Task: estimate the PBE result for KSrVO₄ (potassium strontium vanadate) (Pnma).
Answer: atomic volume 16.1 Å³ per atom
When KSrVO4 (Pnma) is measured, the volume is 15.30 Å³/atom (diffraction).

Task: estimate the SevenNet-0 (machine-learned potential) result for Hg2AsBr (R3m).
Answer: atomic volume 33.5 Å³ per atom

Task: estimate the EAM (force field) result for TaW₄ (Fmmm).
Answer: atomic volume 16.2 Å³ per atom

Task: estimate the PBEsol result for HfNiGe₂ (Pmn2₁) (uniaxially strained by +2.4% along [001]).
Answer: atomic volume 15.8 Å³ per atom

Task: estimate the PBE result for ordered PbSe₀.₇₅Te₀.₂₅ (R3̄m).
Answer: atomic volume 31.2 Å³ per atom

Task: estimate the LDA result for CdSn2ZnO4 (P4mm) (at 3 GPa).
Answer: atomic volume 14.2 Å³ per atom

Q: What does PET-OMat-S (machine-learned potential) give for CoPdSi₂ (P2₁) (uniaxially strained by +1.5% along [010])?
A: The atomic volume is 12.6 Å³ per atom.

Q: What does PBE give for Zr4Al3 (P6/mmm)?
A: The atomic volume is 19.7 Å³ per atom.

Q: What does MACE-MPA-0 (machine-learned potential) give for epsilon-Cu3Sn (Pmmn)?
A: The atomic volume is 14.4 Å³ per atom.
As measured, Cu3Sn (Pmmn) has a volume of 14.05 Å³/atom (diffraction).

Q: What does PET-MAD-S 1.6 (machine-learned potential) give for GeZrO₄ (P4̄m2) (at a pressure of 4 GPa)?
A: The atomic volume is 10.4 Å³ per atom.
In the lab, GeZrO4 (I41/a) at ambient pressure shows a volume of 10.41 Å³/atom (diffraction).

Task: estimate the WC result for 413 MAX phase Ti₄AlN₃ (biaxially strained by -1% in the (0001) plane).
Answer: atomic volume 11.0 Å³ per atom
Experiment gives unstrained Ti4AlN3 (P63/mmc) a volume of 11.33 Å³/atom (diffraction).

Task: estimate the PBEsol result for WMo₂ (Fmmm).
Answer: atomic volume 15.4 Å³ per atom

Q: What does PBE give for MnNbAs₂ (P3̄m1) (biaxially strained by +1% in the (0001) plane) (remark: doubtful: it relaxed to a cell whose proportions differ from the given one's by over 8%)?
A: The atomic volume is 17.8 Å³ per atom.

Q: What does PET-MAD-S 1.6+D3(BJ) (machine-learned potential) give for ordered PbHf₀.₅Ti₀.₅O₃ (Pmm2) (biaxially strained by +0.8% in the (001) plane)?
A: The atomic volume is 13.5 Å³ per atom.

Task: estimate the CHGNet 0.3.0 (machine-learned potential) result for CaSnO₃ (calcium tin oxide) (R3m) (at a pressure of 8 GPa).
Answer: atomic volume 13.0 Å³ per atom
Measurements on CaSnO3 (Pm-3m) at ambient pressure find a volume of 10.97 Å³/atom (diffraction).

Task: estimate the PET-OMAD-S (machine-learned potential) result for alpha-molybdenum disilicide.
Answer: atomic volume 13.3 Å³ per atom
In experiments on MoSi2 (I4/mmm), the volume is 13.42 Å³/atom (diffraction).

Q: What does PET-OMAD-S (machine-learned potential) give for ordered Zr₀.₅Ti₀.₅O₂ (I4̄m2) (uniaxially strained by -1.2% along [110])?
A: The atomic volume is 12.7 Å³ per atom.

Task: estimate the PBEsol result for FeNiHf₂O₆ (R3).
Answer: atomic volume 11.2 Å³ per atom

Task: estimate the PBEsol result for ordered PdGe₀.₅Si₀.₅ (Pmn2₁).
Answer: atomic volume 15.2 Å³ per atom

Q: What does PET-MAD-S 1.6 (machine-learned potential) give for Y₂CuGa₈ (P4/mmm) (uniaxially strained by +0.5% along [100])?
A: The atomic volume is 18.5 Å³ per atom.

Q: What does r2SCAN give for TiZn2 (P63/mmc)?
A: The atomic volume is 14.8 Å³ per atom.
Experimentally, TiZn2 (P63/mmc) has a volume of 15.19 Å³/atom (diffraction).

Task: estimate the PET-MAD-S 1.6 (machine-learned potential) result for TiRu2Cu (P4/mmm).
Answer: atomic volume 13.7 Å³ per atom

Task: estimate the PBE result for Ca2Si2AsP2Cl3 (Cm).
Answer: atomic volume 25.5 Å³ per atom

Task: estimate the MACE-MPA-0 (machine-learned potential) result for MnFe (P6̄m2).
Answer: atomic volume 10.4 Å³ per atom